molybdenum nickel nitride Mo3Ni2N (space group P4_132, cubic) by r2SCAN -> formation energy -0.28 eV/atom
Ba3GeO (space group Pnma), (100) surface, 15.1 Å film by HSE06 -> calculated band gap 0.25 eV [experiment: bulk Ba3GeO (orthorhombic inverse perovskite, Pnma): band gap = 0.58 eV (ceramic, 300 K, diffuse reflectance)]
W-Ni-Zn compound WNi3Zn2 (space group P4/mmm, tetragonal), (110) surface plane, 3.8 Å slab by HSE12s -> calculated band gap 0.00 eV
Ti-Ta-Nb-Mo compound TiTaNbMo6 (space group Fmm2, orthorhombic), (100) surface plane, 9.1 Å slab by SevenNet-0 (machine-learned potential) -> surface energy 2.28 J/m2
Ca2Ru4B2Sn3Si (space group I4mm, tetragonal) by r2SCAN -> density 6.994 g/cm³, mean distance to the nearest neighbour 2.424 Å, lattice constant a 5.932 Å, lattice constant c 12.01 Å, mean distance from Si to its 5 nearest neighbours 2.539 Å, mean distance from Sn to its 5 nearest neighbours 2.719 Å
B5P2AsBiSb (space group P1, triclinic) by r2SCAN -> electron effective mass 0.28 m_e
GeSbTe3 (space group C2/m, monoclinic) by PBEsol -> density of states within about 0.4 eV of the Fermi level 0.386 states/eV per atom
Nb-V-Mo compound Nb2V3Mo2 (space group R-3m, rhombohedral), (10-11) surface plane, 3.7 Å slab by SevenNet-0 (machine-learned potential) -> surface energy 2.80 J/m2
bismuth indium oxide BiInO3 (space group Pnma, orthorhombic) by PBEsol -> formation energy -1.46 eV/atom
MoNi2Si2 (space group P4/mbm), (100) surface, 13.4 Å film by HSE06 -> calculated band gap 0.00 eV
Zn6S2Se3Te (space group P-4m2, tetragonal), Va_Zn[0] (site 3 of 3), 24-atom supercell, elemental reference states by MACE-MPA-0+D3(BJ) (machine-learned potential) -> formation energy 3.22 eV
GaAl3N3Sb, neutral Sb vacancy in a sheet, 32-atom cell by r2SCAN+D4 (remark: doubtful) -> density of states within about 0.4 eV of the Fermi level 0.143 states/eV per atom